First-principles data

Q: What does DFT-r2SCAN give for palladium difluoride [R-3m]?
A: The total magnetic moment per atom is 0.7 μB/atom.

Task: estimate the the RPA on the volume (on PBEsol's orbitals) result for caesium hydride [P6_3/mmc].
Answer: RPA equilibrium volume 38.08 Å³ per atom
Experimentally, CsH (Fm-3m) has a volume of 32.40 Å³/atom (diffraction).